1. C14 Laves phase Cr$_2$Ti, -2% biaxial strain in the (0001) plane: DFT-r2SCAN a-axis length 4.758 Å, unit-cell parameter c 7.954 Å, ρ$_{calc}$ 6.468 g/cm^3, avg. NN distance r$_{NN}$ 2.500 Å, shortest bond length from Ti to its first coordination sphere 2.789 Å, maximum first-shell bond length around titanium 3.012 Å; vs measured: unstrained Cr2Ti (β, C14, MgZn2 type, P63/mmc): a = 4.931, c = 7.961 Å
2. ZrHf$_2$N [Cmmm]: SCAN theoretical VBM–CBM gap 0.00 eV
3. Sc3Zr2Co2 [C2/m], at 12 GPa: PBEsol+DMFT largest paramagnetic-state d-shell local moment at long times 0.104 Bohr magnetons, max. instantaneous d moment 1.394 Bohr magnetons, mass enhancement factor 1.067
4. Sn$_2$MoS$_2$Se$_4$ [P3m1], at 6 GPa: DFT (LDA) DOS near E$_F$ (about ±0.2 eV) 0.190 states/eV per atom
5. AuAgRb$_2$H$_6$ [I4/mmm]: DFT-PBEsol theoretical VBM–CBM gap 1.58 eV
6. LaMn7O12 [Im-3], at 6 GPa: DFT-r2SCAN DOS near E$_F$ (about ±0.4 eV) 0.156 states/eV per atom, spin polarization near the Fermi level 99.39 %, maximum local spin moment 3.895 Bohr magnetons; vs measured: LaMn7O12 (monoclinic quadruple perovskite I2/m, C2/m) at ambient pressure: ordered moment = 3.86 μB (for Mn, 1.5 K, neutron powder diffraction)
7. AgInSn [C2/m]: PET-OMat-S (machine-learned potential) (remark: doubtful: it relaxed to a cell whose proportions differ from the given one's by over 8%) formation energy 0.04 eV/atom
8. AlAsO$_4$ [C222$_1$]: DFT-HSE06 theoretical VBM–CBM gap 6.20 eV